First-principles data

DFT (PBEsol) run on Ni₆ZnPb [P6̄m2, no. 187] finished: volume = 12 Å³/atom
MACE-MPA-0 (machine-learned potential) run on ZrAu₆Al [P4/mmm, no. 123] finished: volume = 18 Å³/atom
DFT (r2SCAN) run on Cs₂NaSbO₄ [I4̄, no. 82], P = 1 GPa finished: volume = 21 Å³/atom
DFT (r2SCAN) run on MgGa₂HfO₆ [R3, no. 146], +3% uniaxial deformation along [0001] finished: volume = 11 Å³/atom
DFT (LDA) run on Rb2PbCd2Se4 [C2/m], at 6 GPa finished: volume = 25 Å³/atom
vdW-DF-C09 run on Ti₂PtSe₆ [C2/m, no. 12], P = 6 GPa finished: volume = 20 Å³/atom
MACE-MPA-0 (machine-learned potential) run on In8O8Te3S [P4/mmm] finished: volume = 17 Å³/atom
SevenNet-l3i5 (machine-learned potential) run on YCu2AlGa [I4mm], at 10 GPa finished: volume = 16 Å³/atom
PET-OMAD-S+D3(BJ) (machine-learned potential) run on C₄H₇BrINS₂ [Cc, no. 9], P = 12 GPa finished: volume = 10 Å³/atom [measured: C4H7BrINS2 (Cc) at ambient pressure: volume 14.56 Å³/atom (293 K, diffraction)]
PET-OMat-S (machine-learned potential) run on Zr₂CrHf₂Mn [Cmcm, no. 63] finished: volume = 19 Å³/atom
PET-OMat-S (machine-learned potential) run on AlNb₂Mo [Fm3̄m, no. 225] finished: volume = 17 Å³/atom
DFT (PBEsol) run on Sn₄STe₃ [R3m, no. 160] finished: volume = 30 Å³/atom